Within r2SCAN, orthorhombic ZrTiSi<sub>2</sub> in Pmmm (pressurized to 12 GPa) is found to have a computed bandgap energy of 0.00 eV.

Within GW (G₀W₀@PBE), galena (PbS) in Fm-3m is found to have a computed bandgap energy of 0.70 eV. In the lab, PbS (Fm-3m) shows a band gap of 0.4 eV (galena).

trigonal MgZn<sub>3</sub>O<sub>4</sub> in P3m1 (+1.6% biaxial strain in (0001), no Poisson relaxation) was studied in GLLB-SC, where its computed bandgap energy equals 2.96 eV. In experiments on MgZn3O4 (alloy, P63mc), the band gap is 3.83 eV (film, optical absorption).

Within HSE06@PBE, trigonal W<sub>2</sub>Mo<sub>2</sub>Se<sub>3</sub>Te<sub>5</sub> in P3m1 (+2% strain applied along the [0001] axis) is found to have a computed bandgap energy of 0.93 eV.